Computed values

Within r²SCAN+rVV10, the (001) facet of Ga2 Sn1 Te1 [I-42d, tetragonal] (outermost layer half a plane of Ga, subsurface SnTe, from the bulk band edges) is found to have an electron affinity of 4.0 eV.

Within HSE, the (001) surface of K3HSe2O8 [C2/c] (ending in half a plane of K over K and 2 O, from the bulk band edges) is found to have an electron affinity of 1.0 eV.

Within HSE, the (01-12) facet of B1 H6 Li2 N1 [R-3, rhombohedral] (outermost layer H (out of HN), subsurface half a plane of H, H, N (out of HN) and LiH4, from the bulk band edges) is found to have an electron affinity of 1.2 eV.

Within r²SCAN+U, the (010) facet of F1 Fe1 O3 Te1 [P2_1/c, monoclinic] (outermost layer F (out of O2F), subsurface half a plane of Fe, Te, O, O2F, 2 O (out of O2F) and O, from the bulk band edges) is found to have an electron affinity of 5.1 eV.

Within r²SCAN, the (101) surface of BiAl2S4 [P4/nnc] (ending in half a plane of S over half a plane of Al, half a plane of S, S, Al, S and Bi, from the bulk band edges) is found to have an electron affinity of 3.9 eV.

The (001) surface of Bi3PS3 [P21/m] (ending in Bi over 2 S, from the bulk band edges) was studied in r²SCAN+rVV10, where its electron affinity equals 4.4 eV.

The (100) surface of MgHg3Se4 [P-43m] (ending in half a plane of Hg over 2 Se, from the bulk band edges) was studied in HSE, where its electron affinity equals 5.1 eV.

The (100) facet of half-Heusler TiIrSb [F-43m, cubic] (outermost layer Ir, subsurface TiSb, from the bulk band edges) was studied in r²SCAN, where its electron affinity equals 3.8 eV.

Within r²SCAN, the (001) facet of As2 Cu1 [P2_1/c, monoclinic] (outermost layer CuAs, subsurface As, from the bulk band edges) is found to have an electron affinity of 4.3 eV.

The (010) facet of Ba3 C1 F7 O3 Sc1 [Cmcm, orthorhombic] (outermost layer half a plane of F, subsurface C, from the bulk band edges) was studied in HSE, where its electron affinity equals 1.8 eV.

Within r²SCAN+U, the (001) facet of F6 Ge2 Mn1 [C2/c, monoclinic] (outermost layer F, subsurface GeF2, from the bulk band edges) is found to have an electron affinity of 2.4 eV.

Within r²SCAN+U, the (100) facet of Ba2 Mo1 O6 Ta1 [Fm-3m, cubic] (outermost layer TaMoO4, subsurface Ba2O2, from the bulk band edges) is found to have an electron affinity of 2.4 eV.

The (110) facet of Ba2 Lu2 O5 [Ima2, orthorhombic] (outermost layer half a plane of Lu, subsurface BaO, from the bulk band edges) was studied in r²SCAN, where its electron affinity equals 0.3 eV.

The (100) facet of Hg2 Mg1 Se3 [Imm2, orthorhombic] (outermost layer Hg2 Mg1 Se3, subsurface Hg2 Mg1 Se3, from the bulk band edges) was studied in HSE, where its electron affinity equals 5.1 eV.

Within HSE, the (112) facet of Ga2 O14 P4 Sr1 [P-1, triclinic] (outermost layer O, subsurface half a plane of O and O, from the bulk band edges) is found to have an electron affinity of 3.3 eV.

The (100) facet of GeSb2Te4 (GST-124) [Pbam, orthorhombic] (outermost layer Sb, subsurface Te and Te, from the bulk band edges) was studied in r²SCAN+rVV10, where its electron affinity equals 4.2 eV.

Within r²SCAN+rVV10, the (101) facet of chalcopyrite silver gallium diselenide (outermost layer Ag, subsurface Se, from the bulk band edges) is found to have an electron affinity of 4.6 eV.

The (110) facet of KYW2O8 (KYW) [C2/c, monoclinic] (outermost layer O, subsurface 2 O, from the bulk band edges) was studied in r²SCAN, where its electron affinity equals 3.2 eV.

The (0001) surface of ZrSe2 [R-3m] (ending in Se over Zr, from the bulk band edges) was studied in r²SCAN+rVV10, where its electron affinity equals 5.4 eV. In the lab, ZrSe2 (P-3m1) shows an electron affinity of 5.02 eV ((001) face, photoemission threshold minus known band gap).

Within r²SCAN, the (110) facet of Bi1 Ga1 Pd2 Zr2 [I-42d, tetragonal] (outermost layer Bi1 Ga1 Pd2 Zr2, subsurface Bi1 Ga1 Pd2 Zr2, from the bulk band edges) is found to have an electron affinity of 3.6 eV.

Within r²SCAN+U, the (10-1) surface of Cu2CoB2O6 [P21/c] (ending in O over 2 Cu and 2 O, from the bulk band edges) is found to have an electron affinity of 4.6 eV.

Within HSE, the (102) facet of Ag2 B1 Ga1 Se4 [I-4, tetragonal] (outermost layer 2 Se, subsurface Ag2GaBSe, from the bulk band edges) is found to have an electron affinity of 4.1 eV.

The (100) facet of LiH2AsO4 (lithium dihydrogen arsenate) [Pna2_1, orthorhombic] (outermost layer H (out of LiH2), subsurface O, O, As, 2 O, LiH2, LiH (out of LiH2) and O, from the bulk band edges) was studied in HSE, where its electron affinity equals 2.5 eV.

Within r²SCAN, the (001) facet of As3 Be2 P1 Sn2 [C2, monoclinic] (outermost layer half a plane of As, subsurface Sn, from the bulk band edges) is found to have an electron affinity of 3.8 eV.